First-principles data

layered LCO [R3̄m] by PET-OMAD-S (machine-learned potential) => elastic tensor component C44 50.83 GPa, isotropic Poisson ratio (VRH) 0.259, longitudinal wave speed c_L in a polycrystal 7.303 km s⁻¹, transverse elastic wave velocity in the polycrystal 4.166 km s⁻¹, Debye temperature derived from elastic moduli 692.4 K [measured: Poisson's ratio 0.24 (pulse-echo ultrasound), longitudinal speed of sound 6.96 km/s (roughly, at 95% of full density, by pulse-echo ultrasound, on a textured polycrystal), transverse speed of sound 4.088 km/s (polycrystal, 95% dense, ultrasonic pulse-echo)]
SrGaGeH [P3m1] by PET-OMAD-S (machine-learned potential) => elastic tensor component C44 36.33 GPa, isotropic Poisson ratio (VRH) 0.224, longitudinal wave speed c_L in a polycrystal 4.242 km s⁻¹, transverse elastic wave velocity in the polycrystal 2.529 km s⁻¹, Debye temperature derived from elastic moduli 314.9 K
fcc copper by DFT (PBE) => elastic tensor component C44 77.26 GPa, isotropic Poisson ratio (VRH) 0.340, longitudinal wave speed c_L in a polycrystal 4.831 km s⁻¹, transverse elastic wave velocity in the polycrystal 2.380 km s⁻¹, Debye temperature derived from elastic moduli 347.6 K [measured: C44 75.7 GPa (single crystal, 298 K), Poisson's ratio 0.34 (polycrystal, 295 K), longitudinal speed of sound 4700 m/s (mean value), transverse speed of sound 2.25 km/s (polycrystal, ultrasonic), Debye temperature 342 K (fcc, 0 K, calorimetric)]
Cu3Au-type NbIr₃ by DFT (PBEsol) => elastic tensor component C44 269.3 GPa, isotropic Poisson ratio (VRH) 0.235, longitudinal wave speed c_L in a polycrystal 5.815 km s⁻¹, transverse elastic wave velocity in the polycrystal 3.421 km s⁻¹, Debye temperature derived from elastic moduli 461.8 K
Na₂HgS₂ [I4/mmm] by SevenNet-0 (machine-learned potential) (remark: doubtful: the cell is unstable against strain in DFT) => elastic tensor component C44 3.61 GPa, isotropic Poisson ratio (VRH) 0.324, longitudinal wave speed c_L in a polycrystal 2.874 km s⁻¹, transverse elastic wave velocity in the polycrystal 1.466 km s⁻¹, Debye temperature derived from elastic moduli 163.9 K
TiW₂ [I4/mmm] by PET-OMat-S (machine-learned potential) => elastic tensor component C44 49.13 GPa, isotropic Poisson ratio (VRH) 0.371, longitudinal wave speed c_L in a polycrystal 4.457 km s⁻¹, transverse elastic wave velocity in the polycrystal 2.018 km s⁻¹, Debye temperature derived from elastic moduli 267.9 K
fcc rhodium metal by DFT (PBEsol) => elastic tensor component C44 212.9 GPa, isotropic Poisson ratio (VRH) 0.254, longitudinal wave speed c_L in a polycrystal 6.482 km s⁻¹, transverse elastic wave velocity in the polycrystal 3.724 km s⁻¹, Debye temperature derived from elastic moduli 516.7 K [measured: C44 184 GPa (fcc, 300 K), Poisson's ratio 0.26 (fcc), longitudinal speed of sound 6190 m/s, transverse speed of sound 3.64 km/s, Debye temperature 480 K (low-temperature value)]
MoWC₂ [P3̄m1] by PET-OMAD-S (machine-learned potential) => elastic tensor component C44 295.4 GPa, isotropic Poisson ratio (VRH) 0.218, longitudinal wave speed c_L in a polycrystal 7.521 km s⁻¹, transverse elastic wave velocity in the polycrystal 4.517 km s⁻¹, Debye temperature derived from elastic moduli 683.3 K
AgCuSb₂ [P3̄m1] by PET-OMat-S (machine-learned potential) => elastic tensor component C44 19.81 GPa, isotropic Poisson ratio (VRH) 0.377, longitudinal wave speed c_L in a polycrystal 3.303 km s⁻¹, transverse elastic wave velocity in the polycrystal 1.470 km s⁻¹, Debye temperature derived from elastic moduli 175.8 K
AuCu3-type LuPt₃ by DFT (PBEsol) => elastic tensor component C44 119.2 GPa, isotropic Poisson ratio (VRH) 0.303, longitudinal wave speed c_L in a polycrystal 4.188 km s⁻¹, transverse elastic wave velocity in the polycrystal 2.225 km s⁻¹, Debye temperature derived from elastic moduli 291.9 K
tetragonal PTO [P4mm], under biaxial strain of -3% in the (001) plane by DFT (PBEsol) => elastic tensor component C44 45.28 GPa, energy difference ΔE with respect to the unstrained lattice 7.418 meV per atom, mean in-plane stress σ_∥ (positive = tensile) -3.441 GPa, isotropic Poisson ratio (VRH) 0.276, longitudinal wave speed c_L in a polycrystal 4.265 km s⁻¹, transverse elastic wave velocity in the polycrystal 2.374 km s⁻¹ [measured: unstrained PbTiO3 (perovskite, P4mm): Poisson's ratio 0.2 (ceramic, approximate); unstrained PbTiO3 (tetragonal, P4mm): C44 69 GPa]
lithium metal (Li) [Fm3̄m] by DFT (PBEsol) => elastic tensor component C44 11.44 GPa, Drude plasma energy ħω_p averaged over directions 6.647 eV, bulk resistivity × MFP, directional mean 9.378 10⁻¹⁶ Ω m², isotropic Poisson ratio (VRH) 0.318 [measured: Li (Im-3m): plasma energy 6.4 eV (Drude fit to optical data); Li (bcc, Im-3m): Poisson's ratio 0.36 (polycrystal, derived from measured elastic moduli)]
Ta₃WC₂ [P3m1] by PET-MAD-S 1.6 (machine-learned potential) => elastic tensor component C44 105.9 GPa, isotropic Poisson ratio (VRH) 0.295, longitudinal wave speed c_L in a polycrystal 5.301 km s⁻¹, transverse elastic wave velocity in the polycrystal 2.858 km s⁻¹, Debye temperature derived from elastic moduli 399.6 K
D022 tantalum trialuminide by PET-OMAD-S (machine-learned potential) => elastic tensor component C44 87.23 GPa, isotropic Poisson ratio (VRH) 0.224, longitudinal wave speed c_L in a polycrystal 5.777 km s⁻¹, transverse elastic wave velocity in the polycrystal 3.444 km s⁻¹, Debye temperature derived from elastic moduli 454.4 K
In2GaAs2Sb [I-4m2] by DFT (PBEsol) => elastic tensor component C44 32.77 GPa, isotropic Poisson ratio (VRH) 0.290, empirically predicted hardness H_V 3.922 GPa, longitudinal wave speed c_L in a polycrystal 3.968 km s⁻¹, transverse elastic wave velocity in the polycrystal 2.156 km s⁻¹, Debye temperature derived from elastic moduli 235.1 K
HfSiC₂ [P3m1] by MACE-MPA-0 (machine-learned potential) (remark: doubtful: it relaxed to a cell whose proportions differ from the given one's by over 8%) => elastic tensor component C44 50.73 GPa, isotropic Poisson ratio (VRH) 0.356, longitudinal wave speed c_L in a polycrystal 5.595 km s⁻¹, transverse elastic wave velocity in the polycrystal 2.644 km s⁻¹, Debye temperature derived from elastic moduli 376.4 K